DFT results

crystal, symmetry, system, expt., method, remark, result
MoPt2-type VPt₂, -, -1% biaxial strain in the (001) plane, unstrained VPt2 (Immm): volume = 14.39 Å³/atom (diffraction), r2SCAN, -, cell volume per atom 14.2 Å³/atom
NaRbKAs, F4̄3m, -, -, HSE06, -, calculated minimum direct band gap 0.539 eV
CsRbNaIrCl₆, F4̄3m, -, -, r2SCAN, -, mean electronic dielectric constant ε_∞ 3.031; long-wavelength index of refraction (isotropic average) 1.741; extraordinary minus ordinary refractive index 0.000
MoV₂TaC₄, R3m, -, -, r2SCAN, -, electronic DOS in a window of about ±0.2 eV centered on the Fermi energy 0.419 states/eV per atom
Zn₆S₅Te, Cm, -, -, HSE06, without LO-TO splitting, highest phonon wavenumber at q = 0 (without LO–TO splitting) 334 cm⁻¹
NbSbO₅, P4/n, -, -, LDA, -, average electron effective mass 0.54 mₑ
ZrCu₂Ni₂Ga, Imm2, -0.5% biaxial strain in the (001) plane, -, HSE12, -, calculated VBM–CBM gap 0.00 eV
La2Pd3, Immm, -, -, PBEsol, without LO-TO splitting, highest phonon wavenumber at q = 0 (without LO–TO splitting) 199 cm⁻¹
CdGeTeO₆, P312, -, -, LDA, doubtful: it includes the strain energy of another functional's geometry, E_form -1.64 eV per atom
Hf3Si, Pm-3m, on the lattice of Ti3Si, -, rSCAN, -, electronic DOS in a window of about ±0.2 eV centered on the Fermi energy 0.743 states/eV per atom; mean Fermi speed 4.674 10⁵ m/s
KYS₂, P6₃/mmc, -, -, PET-OMat-S (machine-learned potential), -, "average κ_L at room temperature 4.240 W/(m K); basal-plane (⊥ c) lattice thermal conductivity at room temperature 5.369 W/(m K); lattice thermal conductivity κ_L along c at room temperature 1.982 W/(m K); κ_l,avg (300 K, no isotope scattering) 4.264 W/(m K)"
YZr₃, P6₃/mmc, -, -, r2SCAN+SOC, -, cell volume per atom 25.4 Å³/atom
Na₂TiWN₄, I4̄, -, -, PBEsol, doubtful, average electron effective mass 0.85 mₑ
Ti₃MoC₂N₂, Cmmm, -, -, PBEsol, -, electronic DOS in a window of about ±0.2 eV centered on the Fermi energy 0.341 states/eV per atom; shear modulus (VRH average) 210.9 GPa; VRH Young's modulus 514.9 GPa; Voigt-Reuss-Hill Poisson ratio ν_VRH 0.221; longitudinal acoustic velocity (polycrystalline average) 9.683 km/s; polycrystalline transverse sound velocity 5.796 km/s
Sc₄BiTe₄, C2/m, -, -, LDA, doubtful: it includes the strain energy of another functional's geometry, E_form -1.13 eV per atom
Li₂CuP, F4̄3m, -, -, PET-OMat-S (machine-learned potential), without LO-TO splitting, highest phonon wavenumber at q = 0 (without LO–TO splitting) 428 cm⁻¹
RbKAg2Se2, P-3m1, -, -, optPBE-vdW, -, shear modulus (VRH average) 16.32 GPa; VRH Young's modulus 41.05 GPa; C11 71.44 GPa; C12 31.71 GPa; C13 12.86 GPa; C33 29.59 GPa
MnAl5, P-62m, +1% biaxial strain in the (0001) plane, -, PBEsol, without LO-TO splitting, highest phonon wavenumber at q = 0 (without LO–TO splitting) 412 cm⁻¹
L12 Co₃Pt, -, -, -, HSEsol, -, calculated VBM–CBM gap 0.00 eV
tungsten trioxide, P4̄2₁m, -0.75% biaxial strain in the (100) plane, unstrained WO3 (P21/c): density = 7.16 g/cm³ (specific gravity), HSE06, -, c-axis length 3.870 Å; calculated density 6.950 g/cc; average nearest-neighbor distance ⟨d_NN⟩ 1.776 Å; shortest center-to-vertex distance in the O coordination polyhedron 1.754 Å; first-shell O bond distance (max.) 2.084 Å; strain along the (100) plane normal 1.417 %
TiMoRh₃Co₃, P4̄m2, -, -, SevenNet-0 (machine-learned potential), -, C44 73.15 GPa; Voigt-Reuss-Hill Poisson ratio ν_VRH 0.399; longitudinal acoustic velocity (polycrystalline average) 5.195 km/s; polycrystalline transverse sound velocity 2.129 km/s; Debye temperature from elastic constants 303.6 K
SnGe₇C₂, I4̄m2, -1% biaxial strain in the (100) plane, -, GFN1-xTB (tight binding), -, cell volume per atom 20.0 Å³/atom
Ti₂TaNbC₄, P2/m, -, -, PET-OMat-S (machine-learned potential), -, K_0 270 GPa
Fe6SiGe2, P-62m, -, -, PBEsol, -, magnetization M 1.32 μB per atom